Calculated properties

compound; space group; system; theory; result; measured
TiZr; Pmma; (100) slab; r²SCAN; E_vac − EF 4.3 eV; -
Zn2CaP2; P-3m1; -; r2SCAN+rVV10; mean atomic volume 19 Å³/atom; volume 19.31 Å³/atom (diffraction)
HfTaSe4; C2/m; -; r2SCAN+rVV10; enthalpy of formation -1.2 eV/atom; -
KTi3NbO9; Pmn21; -; r²SCAN; K0 133 GPa; -